Simulation summary

GGA-PBE run on NaAu2 (Fd-3m, #227), P = 2.5 GPa finished: volume per atom = 20 Å3/atom; vs measured: NaAu2 (Fd-3m) at ambient pressure: volume = 20.16 Å³/atom (diffraction)
GGA-PBEsol run on NaNbO2S (P4/mmm, #123), P = 15 GPa finished: volume per atom = 14 Å3/atom
SevenNet-l3i5 (machine-learned potential) run on SiTeO4 (Cmmm, #65) finished: volume per atom = 11 Å3/atom
PET-MAD-S 1.6+D3(BJ) (machine-learned potential) run on perovskite KMgF3 (Pm-3m) finished: volume per atom = 12 Å3/atom; vs measured: volume = 12.70 Å³/atom (diffraction)
r2SCAN+D3(BJ) run on ruthenium tetraoxide (C2/c, #15), P = 4 GPa finished: volume per atom = 13 Å3/atom
MACE-MPA-0 (machine-learned potential) run on CaCdPd5Zn5 (P3m1, #156) finished: volume per atom = 18 Å3/atom
PET-OMat-S (machine-learned potential) run on Cs2TlNiF6 (Fm-3m, #225) finished: volume per atom = 18 Å3/atom
GGA-PBEsol run on ordered LiCl0.8Br0.2 (Immm, #71), P = 2.5 GPa finished: volume per atom = 16 Å3/atom
GGA-PBEsol run on CdGeO3 (R-3c), +2% biaxial strain in the (0001) plane finished: volume per atom = 11 Å3/atom; vs measured: unstrained CdGeO3 (C2/c): volume = 12.98 Å³/atom (diffraction)
r²SCAN run on TaGeSi (Fdd2, #43) finished: volume per atom = 15 Å3/atom
PET-OMat-S (machine-learned potential) run on MnFeNi6 (P4/mmm, #123), (100) biaxial strain, ε = +0.5% finished: volume per atom = 11 Å3/atom
PET-OMat-S (machine-learned potential) run on Co5Ni3SiGe3 (P3m1), at 12 GPa finished: volume per atom = 11 Å3/atom
PET-MAD-S 1.6 (machine-learned potential) run on Sn3S2Se (P-3m1, #164), +0.5% uniaxial deformation along [11-20] finished: volume per atom = 26 Å3/atom
MACE-MPA-0 (machine-learned potential) run on Pt5Ni3 (Cmm2, #35), (100) biaxial strain, ε = +1% finished: volume per atom = 14 Å3/atom
r2SCAN+D3(BJ) run on ordered In0.5Ga0.5Sb (P3m1, #156), P = 4.5 GPa finished: volume per atom = 29 Å3/atom
GGA-PBE run on Pb3HfTi2O9 (P4mm, #99) (remark: doubtful: it relaxed to a cell whose proportions differ from the given one's by over 8%) finished: volume per atom = 14 Å3/atom